Simulation summary

With r2SCAN meta-GGA, we obtain for orthorhombic Hf7Zn in Fmm2, No. 42 a formation energy of 0.00 eV/atom.

With r2SCAN+rVV10, we obtain for rhombohedral ScMo6S8 in R-3, No. 148 a formation energy of -1.00 eV/atom.

With r2SCAN meta-GGA, we obtain for cubic CuIn5S8 in F-43m, No. 216 a formation energy of -0.74 eV/atom.

Calculations on tetragonal ZnAl2GeN4 in I-4, No. 82 with r2SCAN+rVV10 yield a formation energy of -1.02 eV/atom.

Calculations on trigonal Na7S2Cl3 in P3m1, No. 156 with r2SCAN+rVV10 yield a formation energy of -1.64 eV/atom.

Calculations on chalcopyrite-type silver iron disulfide with r2SCAN+rVV10 yield a formation energy of -0.42 eV/atom.

Calculations on trigonal Tl4Sn3Se5 in P-3m1, No. 164 with r2SCAN+rVV10 yield a formation energy of -0.43 eV/atom.

With r2SCAN+rVV10, we obtain for tetragonal KLiSe in P4/nmm, No. 129 a formation energy of -1.42 eV/atom.

Calculations on Mg2SnGeP4 in I-42m with r2SCAN meta-GGA yield a formation energy of -0.37 eV/atom.

Calculations on half-Heusler HfIrSb with r2SCAN meta-GGA yield a formation energy of -1.04 eV/atom.

With DFT (PBE), we obtain for rhombohedral AgGeCl3 in R-3, No. 148 a formation energy of -0.68 eV/atom.

Calculations on Cs2ZrI6 in Fm-3m with r2SCAN meta-GGA yield a formation energy of -1.48 eV/atom.

With DFT (PBEsol), we obtain for La4AsP3 in Pm-3m a formation energy of -1.55 eV/atom.

With r2SCAN meta-GGA, we obtain for hexagonal AgGaAl6 in P-6m2, No. 187 a formation energy of 0.02 eV/atom.

With HSE06 hybrid DFT, we obtain for orthorhombic AgBiSCl2 in Cmcm, No. 63 a formation energy of -0.68 eV/atom.

With r2SCAN+rVV10, we obtain for orthorhombic potassium calcium triiodide (KCaI3) in Cmcm, No. 63 a formation energy of -1.80 eV/atom.

With r2SCAN meta-GGA, we obtain for monoclinic KCu3Se2 in C2/m, No. 12 a formation energy of -0.52 eV/atom.

Calculations on Ra2Mg in I4/mmm with r2SCAN meta-GGA yield a formation energy of 0.02 eV/atom.

With r2SCAN meta-GGA, we obtain for triclinic Li2Be2SiTe5 in P1, No. 1 a formation energy of -0.54 eV/atom.

With r2SCAN+rVV10, we obtain for rhombohedral K2Sc2Se3S in R3m, No. 160 a formation energy of -1.93 eV/atom.

Calculations on rhombohedral LiNbS2 in R3m, No. 160 with r2SCAN meta-GGA yield a formation energy of -1.49 eV/atom.

Calculations on AgSiAsTe in Pca21 with r2SCAN meta-GGA yield a formation energy of -0.07 eV/atom.

With HSE06 hybrid DFT, we obtain for tetragonal Na3BN2 in I4/mmm, No. 139 a formation energy of -0.44 eV/atom.

Calculations on triclinic Hg3As2O2F8 in P-1, No. 2 (ISPIN = 1) with r2SCAN+rVV10 yield a formation energy of -1.76 eV/atom.

Calculations on monoclinic XeICl in P21/c, No. 14 with r2SCAN+rVV10 yield a formation energy of -0.19 eV/atom.

With HSE06 hybrid DFT, we obtain for rutile germanium oxide a formation energy of -1.70 eV/atom. In experiments on GeO2 (P42/mnm), the formation enthalpy is -580.1 kJ/mol (298.15 K).

Calculations on orthorhombic ReAlB in Cmcm, No. 63 with r2SCAN+rVV10 yield a formation energy of -0.18 eV/atom.

Calculations on orthorhombic Mg2Cu in Pnma, No. 62 with DFT-LDA yield a formation energy of -0.04 eV/atom. In the lab, Mg2Cu (Fddd) shows a formation enthalpy of -29.41 kJ/mol (calorimetry).

With DFT (PBEsol), we obtain for hexagonal SrPd3Zn2 in P6/mmm, No. 191 a formation energy of -0.64 eV/atom.

Calculations on Ga2Te3 in Cc with r2SCAN+rVV10 yield a formation energy of -0.38 eV/atom. Experiment gives Ga2Te3 (F-43m) a formation enthalpy of -193 kJ/mol, or -0.40006 eV/atom (298 K, calorimetry).

With r2SCAN meta-GGA, we obtain for tetragonal Y2BiThO4 in P4/mmm, No. 123 a formation energy of -3.40 eV/atom.

With r2SCAN meta-GGA, we obtain for B2 AgCd a formation energy of -0.07 eV/atom. Experimentally, it has a formation enthalpy of -10.9 kJ/mol (298 K).